Calculated properties

Calculations on a CaFePN(100) slab in P4/nmm (7.3 Å film) with HSE yield an average DOS within approximately ±0.2 eV of the Fermi level of 0.092 states/eV per atom, an electron spin polarization in an energy window around E<sub>F</sub> of 97.12 % and a largest single-site spin moment (m<sub>max</sub>) of 2.536 μB.
In experiments on VIr3 (Pm-3m), the volume is 13.85 Å³/atom (diffraction). With r²SCAN+SOC, we obtain for VIr<sub>3</sub> in P6<sub>3</sub>/mmc an atomic volume of 13.8 Å³ per atom.
Calculations on Sb substituting for Ir in Ba2IrBiN in P4/mmm (1 in 6) with optPBE-vdW yield an average DOS within approximately ±0.4 eV of the Fermi level of 0.465 states/eV per atom.
Calculations on ScIn<sub>7</sub>N<sub>8</sub> in C2/m with SCAN+rVV10 yield a calculated largest energy gap near the Fermi level of 0.667 eV and a calculated occupied-unoccupied gap of 0.667 eV.
Calculations on a sheet of Ga<sub>2</sub>TeSe in C2/m (1 layer) with r²SCAN+D3(BJ) yield an average nearest-neighbor distance of 2.490 Å, a separation of the outermost nuclei along the surface normal of 5.048 Å, a unit-cell parameter a of 3.924 Å and a lattice parameter b of 6.759 Å.
With HSE, we obtain for PdNi<sub>7</sub> in Fm-3m (remark: doubtful: the run may have ended in a false, metastable or unconverged electronic or spin state) an average DOS within approximately ±0.4 eV of the Fermi level of 0.351 states/eV per atom and a largest single-site spin moment (m<sub>max</sub>) of 1.149 μB.
Calculations on a Ti<sub>5</sub>AlPb<sub>2</sub>(101) slab in I4/mcm (9.3 Å film) with HISS yield an average DOS within approximately ±0.2 eV of the Fermi level of 0.604 states/eV per atom.
With GGA-PBEsol, we obtain for a Ta-on-W substitution in ZnWN<sub>2</sub> in P6<sub>3</sub>mc (1 in 8) an average DOS within approximately ±0.4 eV of the Fermi level of 0.083 states/eV per atom.
Calculations on an Y<sub>3</sub>BiTe<sub>2</sub>(100) slab in C2/m (12.3 Å film) with r²SCAN+SOC (remark: doubtful: it includes the strain energy of another functional's geometry) yield a γ<sub>surf</sub> of 0.42 J m-2.
With HSE, we obtain for a Cs<sub>2</sub>HOCl(010) slab in P2<sub>1</sub>/m (9.3 Å film) an extent of the slab's atomic coordinates along the surface normal of 9.179 Å and a smallest interatomic separation of 0.960 Å.
Calculations on a S-on-O substitution (10-fold site) in strontium uranate in R-3m (2.08% S) with M06-SX yield a calculated largest energy gap near the Fermi level of 3.591 eV and a calculated occupied-unoccupied gap of 3.591 eV.
With PET-MAD-S 1.6+D3(BJ) (machine-learned potential), we obtain for Al3InSe10 in P1 a ΔH<sub>f</sub> of -0.62 eV atom⁻¹.